First-principles data

1. GdPd9P5 (P63/mmc): PBE+U volume 17.0 Å³/atom
2. Ba1 Ca1 F4 (R3̄m), +0.75% biaxial strain in the (11-20) plane: PBE+D3 (remark: doubtful) hole mass (harmonic mean over directions) 3.572 m_e
3. W2Mo2Se7Te (Pm), -1.5% biaxial strain in the (100) plane: rev-vdW-DF2 hole mass (harmonic mean over directions) 1.159 m_e, energy relative to the unstrained cell 6.403 meV/atom, mean in-plane stress, positive in tension -3.207 GPa
4. CdO (Fm-3m): MACE-MPA-0 (machine-learned potential) shear modulus (Hill average) 42.13 GPa, Young's modulus (Hill average) 113.4 GPa, elastic constant C11 179.0 GPa, elastic constant C12 94.87 GPa, elastic constant C44 42.18 GPa, Poisson's ratio (Hill average) 0.346
5. C1 Cd2 K4 S2 (P4/mmm), at 2 GPa: DFT-PBE lattice constant a 4.866 Å, lattice constant c 9.742 Å, density 3.293 g/cm³, mean distance to the nearest neighbour 2.839 Å, shortest distance from S to its first shell of neighbours 3.039 Å, longest distance from S to its first shell of neighbours 3.049 Å
6. cubic PbHfO3 (Pm-3m): PBE+U volume 14.5 Å³/atom; vs measured: PbHfO3 (Pbam): volume = 13.97 Å³/atom (diffraction)
7. diamond (C), -1% biaxial strain in the (001) plane: PBE+D4 lowest optical phonon at the zone centre (negative if imaginary) 1323 cm⁻¹, mean electronic relative permittivity 5.807, long-wavelength refractive index (mean over directions) 2.410, birefringence (extraordinary less ordinary index) 0.029; vs measured: unstrained C (Fd-3m): refractive index = 2.4173 (at 589.3 nm); unstrained C (diamond, Fd-3m): electronic permittivity = 5.7; unstrained C (graphite, P63/mmc): size of the birefringence = 0.5 (single crystal)
8. Ga1 In1 Te3 (Cm): DFT (LDA) volume 29.6 Å³/atom
9. rutile WO2 (P42/mnm): DFT (LDA) volume 10.8 Å³/atom; vs measured: WO2 (P21/c): volume = 11.09 Å³/atom (diffraction)
10. In1 N4 Sc2 Y1 (I4̄m2), -0.75% biaxial strain in the (001) plane: DFT-r2SCAN (remark: without LO-TO splitting) top optical phonon 517 cm-1
11. AsSI (Pnma): DFT (LDA) theoretical smallest direct gap 1.454 eV
12. Fe2 Ni2 Pd1 Pt1 (P2/m), +2.25% shear strain between [001] and [010]: LAK net moment 1.39 μB/atom